Be₂MgN₂ (P3̄m1) / HSE06@PBE / calculated direct band gap 6.519 eV
MgZn3O4 (I-42m), -0.75% biaxial strain in the (100) plane / GGA-PBE / strain energy 0.496 meV/atom / average in-plane stress (tensile positive) -0.777 GPa
BiSb (P2₁/m), uniaxial strain ∥ [001]: -3%, transverse dimensions constant / PBE+D3 / axial stress under uniaxial loading (tensile positive) -3.673 GPa
Fe₃Mn (P4/mmm) / GGA-PBEsol / average volume per atom 10.7 Å3/atom
Hf4NbN5 (I4/mmm), +1.5% biaxial strain in the (001) plane / GGA-PBEsol / lattice parameter a 3.207 Å / length of lattice vector c 22.31 Å / D_calc 12.69 g cm⁻³ / mean nearest-neighbour (NN) spacing 2.217 Å / distance from nitrogen to the closest atom in its first coordination shell 2.171 Å / maximum distance from N to its first-shell neighbors 2.269 Å
Al₂PSb (P3m1), -0.5% uniaxial strain parallel to [112̄0] / r²SCAN / average volume per atom 24.7 Å3/atom
Mo₂S₃Se₅W₂ (P3m1) / HSE / calculated direct band gap 0.988 eV
Rb3Bi (Fm-3m), at 2 GPa / DFT-LDA / me* 0.09 m_e
CsF₆KW (P4₂/mmc) / WC / relative energy E_rel (reference: F4̄3m ordering) -3.634 meV/atom
Mo₃Te₈Zr (Pm), uniaxial strain ∥ [001]: +2.4%, transverse dimensions constant / rVV10 / mean nearest-neighbour (NN) spacing 2.810 Å / distance from molybdenum to the closest atom in its first coordination shell 2.744 Å / maximum distance from Mo to its first-shell neighbors 3.124 Å
ReW₃ (P2/m) / r²SCAN (remark: doubtful: it includes the strain energy of another functional's geometry) / formation energy from the elements 0.04 eV/atom
Al₂CoZr₆ (P6̄2m), +4.5% uniaxial strain parallel to [112̄0] / EAM (force field) (remark: doubtful: it relaxed to a cell whose proportions differ from the given one's by over 8%) / average volume per atom 20.7 Å3/atom
CMoV (P3m1) / DFT-LDA / average volume per atom 11.3 Å3/atom
Nb₂S₂SeTe (R3m), +1.5% biaxial (0001) strain at constant perpendicular cell length / PBE+D3(BJ) (remark: doubtful) / strain energy 5.422 meV/atom
NiSn₂Zn (P3̄m1), under biaxial strain of -2% in the (0001) plane / GGA-PBE / density of states at the Fermi level 0.416 states/eV per atom / Fermi-surface average of vF 8.448 10⁵ m/s / average in-plane stress (tensile positive) -3.228 GPa
GeO₇SiY₂ (Cm), +1.5% uniaxial strain parallel to [001] / r²SCAN / average volume per atom 13.6 Å3/atom
ClTl (Fm3̄m), strained +2.25% in shear between [110] and [001] / revPBE / calculated direct band gap 2.942 eV; vs measured: unstrained ClTl (Pm-3m): smallest direct gap = 3.42 eV
Nb2O5 (I4/mmm) / GGA-PBE (remark: doubtful: it includes the strain energy of another functional's geometry) / energy difference ΔE with respect to the Cmmm phase 79.52 meV/atom
InGaNSb (Pmm2) / PBE+D3(BJ) (remark: doubtful) / electronic density of states near the Fermi level (within about 0.2 eV) 0.287 states/eV per atom
Na₂NbO₆Ta (P4/mmm) / GGA-PBE / calculated direct band gap 2.126 eV
C14 ScFe2 (P63/mmc) / GGA-PBEsol / average volume per atom 13.3 Å3/atom; vs measured: ScFe2 (Fd-3m): volume = 14.53 Å³/atom (diffraction)
GeMg₂Se₃ (P3̄m1) / RPBE / formation energy from the elements -0.91 eV/atom
CNTaTi (R3m), 4 GPa / DFT-LDA / lattice parameter a 3.037 Å / length of lattice vector c 14.92 Å / D_calc 10.65 g cm⁻³ / mean nearest-neighbour (NN) spacing 2.129 Å / distance from carbon to the closest atom in its first coordination shell 2.100 Å / maximum distance from C to its first-shell neighbors 2.153 Å
InP, under biaxial strain of -1% in the (001) plane / PBEsol+D3(BJ) / calculated direct band gap 0.768 eV; vs measured: unstrained InP (F-43m): band gap = 1.3 eV (300 K)
CoFe₇ (Im3̄m) / LDA (VWN) / calculated Eg 0.00 eV
willemite-II N₄Si₃ (I4̄3d), under biaxial strain of -4.5% in the (110) plane / PBE+D3(BJ) / average high-frequency dielectric constant 4.632 / long-wavelength refractive index n∞ averaged over polarisation directions 2.152; vs measured: unstrained N4Si3 (P63/m): electronic permittivity = 4; unstrained N4Si3 (amorphous): refractive index = 2.05
CuNa₃O₂ (Ibam), under biaxial strain of -1.6% in the (001) plane / GGA-PBEsol / maximum distance from Cu to its first-shell neighbors 1.860 Å / strain along the (001) plane normal 1.082 %
MoReSe₈W₂ (Pm) / PET-OMat-S (machine-learned potential) (remark: doubtful: it includes the strain energy of another functional's geometry) / formation energy from the elements -0.43 eV/atom
NRuW (P4/nmm), -2.4% uniaxial strain parallel to [100] / PET-OMat-S (machine-learned potential) / strain energy 11.77 meV/atom / axial stress under uniaxial loading (tensile positive) -13.83 GPa
CsInO2 (P63/mmc), at 4 GPa / DFT-LDA / reciprocal of the direction-averaged inverse hole effective mass 0.893 m_e
Ni2In-type Mn₂Sn / GGA-PBE / magnetization M 2.00 Bohr magnetons per atom; vs measured: saturation moment per atom = 0.9 μB
Hf₂S₆Zr (C2/m), under biaxial strain of -3% in the (001) plane / PBE+D3(BJ) / lattice parameter a 12.70 Å / cell length b 3.507 Å / length of lattice vector c 8.636 Å / D_calc 5.693 g cm⁻³ / mean nearest-neighbour (NN) spacing 2.523 Å / distance from sulfur to the closest atom in its first coordination shell 2.518 Å